DFT results

According to DFT (r2SCAN), GaAlB2As4 (Amm2) has an average volume per atom of 18.0 A^3/atom. According to r²SCAN-L, IrPtCu (P4/nmm) has an average volume per atom of 14.0 A^3/atom. At the rVV10 level, Ba2SrSiCl2 (Immm) shows an average volume per atom of 33.9 A^3/atom. According to DFT-PBEsol, WC-type NbN (P-6m2) (-3% biaxial strain in the (10-10) plane) has an average volume per atom of 10.2 A^3/atom. Experimentally, unstrained NbN (P-6m2) has a volume of 10.44 Å³/atom (diffraction). At the SCAN+rVV10 level, PS2 (C2/m) shows an average volume per atom of 19.3 A^3/atom. According to hybrid DFT (HSE06), CsNbO3 (R3m) has an average volume per atom of 15.4 A^3/atom. When CsNbO3 (P21/c) is measured, the volume is 18.67 Å³/atom (diffraction). At the DFT (LDA) level, Li2HfZn3 (P4/mmm) shows an average volume per atom of 13.9 A^3/atom. At the DFT-PBEsol level, TiTa2V3N6 (P3m1) shows an average volume per atom of 9.4 A^3/atom. At the DFT-PBEsol level, LaRu3B2 (P6/mmm) shows an average volume per atom of 13.3 A^3/atom. Experiment gives LaRu3B2 (P6/mmm) a volume of 13.63 Å³/atom (diffraction). According to MACE-MPA-0+D3(BJ) (machine-learned potential), BaPbI (R-3m) (+1% uniaxial strain along [11-20]) has an average volume per atom of 42.6 A^3/atom. At the DFT (LDA) level, SrGaN (P4/nmm) shows an average volume per atom of 17.6 A^3/atom. At the DFT (r2SCAN) level, CaMn2As2 (P-3m1) (+1% biaxial strain in the (0001) plane) (remark: not the ground state) shows an average volume per atom of 22.8 A^3/atom. At the OFR2 level, CdAg2TiS4 (I-4) shows an average volume per atom of 22.8 A^3/atom. At the DFT-PBEsol level, ordered Zn0.5Hg0.5Se (Cm) shows an average volume per atom of 25.4 A^3/atom. At the DFT (LDA) level, SrFe2PAs (I4mm) shows an average volume per atom of 16.2 A^3/atom. According to PET-OMat-S+D3(BJ) (machine-learned potential), baddeleyite-type NbNO (+1.5% biaxial strain in the (010) plane) has an average volume per atom of 11.1 A^3/atom. When unstrained NbNO (P21/c) is measured, the volume is 10.65 Å³/atom (diffraction). At the MACE-MPA-0+D3(BJ) (machine-learned potential) level, Y2W2O9 (P-1) shows an average volume per atom of 12.7 A^3/atom. At the DFT (r2SCAN) level, Mg2SeTe (R-3m) (-2.4% biaxial strain in the (0001) plane) shows an average volume per atom of 22.5 A^3/atom. At the MACE-MPA-0 (machine-learned potential) level, CaAu2 (Imma) shows an average volume per atom of 23.0 A^3/atom. When it is measured, the volume is 21.88 Å³/atom (diffraction). At the vdW-DF3-opt2 level, CsCl-type RuAl (+1.5% biaxial strain in the (110) plane) shows an average volume per atom of 13.6 A^3/atom. Experimentally, unstrained RuAl (Pm-3m) has a volume of 13.39 Å³/atom (diffraction). At the HSE12s+SOC level, PtGe2 (Fm-3m) shows an average volume per atom of 17.9 A^3/atom. In experiments on PtGe2 (Pnnm), the volume is 17.39 Å³/atom (diffraction). According to DFT (r2SCAN), V2Pd8NiRu (C2/m) (+2.4% uniaxial strain along [010]) has an average volume per atom of 14.1 A^3/atom. According to DFT (LDA), ordered GaSe0.5S0.5 (P3m1) (+0.5% uniaxial strain along [1-100]) has an average volume per atom of 22.2 A^3/atom. According to DFT (r2SCAN), MoZn2Al (P4/mmm) has an average volume per atom of 14.2 A^3/atom.